Computed values

| Compound | Space group | System | Method | Result | experiment |
|---|---|---|---|---|---|
| Ge5Si | P3m1, trigonal | +2% biaxial strain parallel to (0001), zero out-of-plane strain | Tersoff (force field) | lowest zone-centre optic mode frequency (negative when imaginary) 91.01 cm-1 | - |
| α-Zr | P63/mmc | - | r²SCAN+SOC | atomic volume 23.5 Å³/atom | volume = 23.28 Å³/atom (diffraction) |
| ordered In0.6Sc0.4N | R-3m, rhombohedral | - | PET-OMAD-S+D3(BJ) (machine-learned potential) | ΔHf -0.84 eV/atom | - |
| YGdCuO4 | Cmcm, orthorhombic | in the LaGdCuO4 lattice | PBEsol | average nearest-neighbor distance 2.137 Å; mean bond length between the Y site and its 8 nearest neighbours 2.490 Å | - |